Crystal	Space group	System	Theory	Remark	Theoretical minimum direct band gap [eV]	experiment
In3Al3PAs5	Cm	-3% uniaxial strain along [001]	HSE06@PBE	-	1.412	-
CuScS₂	P3m1	-	PBE+U	-	1.885	smallest direct gap 2.3 eV (optical absorption)
AlSc₅N₆	P4/mmm	-	PBE0	doubtful: the step to a band edge, which was taken from another method's bands, may not hold here	1.697	-
Sn₂Ge₃SiN₈	Cm	uniaxial strain ∥ [001]: -2.4%	PBEsol	-	1.239	-
ordered AlTe₀.₅Se₀.₅	R3m	-	PBEsol0	-	2.594	-
MgSiN2	R3m	-	PBE+D4	-	1.596	MgSiN2 (Pna21): smallest direct gap 6.35 eV (film, optical transmittance)
SnO2	Fd-3m	on the lattice of TiO2	LDA	-	3.496	unstrained SnO2 (rutile, P42/mnm): band gap 3.54 eV (298 K, direct)
RuAl2	Fddd	+2% uniaxial strain along [100], other dimensions held	r2SCAN0	-	2.492	-
CdMg₅O₆	P2/m	fixed Mg₅ZnO₆ cell	PBE	-	3.228	-
w-BN	P6₃mc	uniaxial strain ∥ [0001]: -1%	GW (G₀W₀@LDA)	-	10.37	BN (hexagonal (layered), P63/mmc): smallest direct gap 6.42 eV (film, 300 K, photocurrent excitation spectroscopy)
Ga3AlP4	Pmm2	-3% uniaxial strain along [001]	GW (G₀W₀@PBEsol)	-	1.869	-
GaTlSSe	-	two-dimensional crystal	r²SCAN	-	0.934	-